Simulation summary

CdScAsSe (space group R3m); LDA; atomic volume: 27.2 A^3/atom
YInO3 (space group Pnma), at 3 GPa; PET-MAD-S 1.6+D3(BJ) (machine-learned potential); atomic volume: 12.6 A^3/atom; vs expt.: YInO3 (P63cm) at ambient pressure: volume = 13.86 Å³/atom (diffraction)
Si₄As₇N (space group R3); HSEsol; atomic volume: 16.3 A^3/atom
Y₂Ag₂Te (space group Amm2); MACE-MPA-0 (machine-learned potential); atomic volume: 26.9 A^3/atom
HfTaPt10 (space group C2/m), -1% biaxial strain in the (001) plane; CHGNet 0.3.0 (machine-learned potential); atomic volume: 16.0 A^3/atom
NaLi2Se9 (space group Imm2); r2SCAN+D3(BJ)-ATM; atomic volume: 23.7 A^3/atom
Ag3Ga (space group Pm-3m), -0.8% biaxial strain in the (111) plane; LDA; atomic volume: 15.7 A^3/atom
Zr₄Au₃In (space group P4/mmm); SevenNet-0 (machine-learned potential); atomic volume: 20.7 A^3/atom
Mg₄CuSi (space group I422); LDA; atomic volume: 17.7 A^3/atom
Hf₄GaPb (space group I422); HSE06; atomic volume: 21.5 A^3/atom
CaAcGaO₄ (space group I4mm); PBEsol; atomic volume: 13.2 A^3/atom
CsBaN₃O₆ (space group R3); r2SCAN; atomic volume: 19.0 A^3/atom
α-gallium(III) oxide; BLYP; atomic volume: 10.6 A^3/atom; vs expt.: Ga2O3 (C2/m): volume = 10.44 Å³/atom (273 K, diffraction)
In3AlP2Sb2 (space group Pmm2); PBEsol; atomic volume: 28.3 A^3/atom
Nb₈Ni₃Ru (space group C2/m), under biaxial strain of -1% in the (001) plane; PET-OMAD-S (machine-learned potential); atomic volume: 15.3 A^3/atom
Si₂ZrTiO₈ (space group Cmm2); PBEsol; atomic volume: 9.6 A^3/atom
Mg₂PbS₃ (space group P3̄m1); PET-OMat-S (machine-learned potential); atomic volume: 20.8 A^3/atom
CdBi4Sb4Se (space group R3m); PBEsol (remark: doubtful: it relaxed to a cell whose proportions differ from the given one's by over 8%); atomic volume: 37.9 A^3/atom
CuAuSn (space group I4mm); r2SCAN; atomic volume: 17.9 A^3/atom
Pt₆ZnGa (space group Cmmm); HSE06; atomic volume: 14.9 A^3/atom
Hg₂ZnSeTe₂ (space group Imm2), -2.4% strain applied along the [100] axis; HSE06; atomic volume: 30.7 A^3/atom
TaMoN₂ (space group P6̄); PBEsol; atomic volume: 10.9 A^3/atom
Ag₂P₂O₇ (space group C2/m); MACE-MPA-0 (machine-learned potential); atomic volume: 13.8 A^3/atom
Cu₂CdGeSSe₃ (space group Cm); PBEsol; atomic volume: 21.8 A^3/atom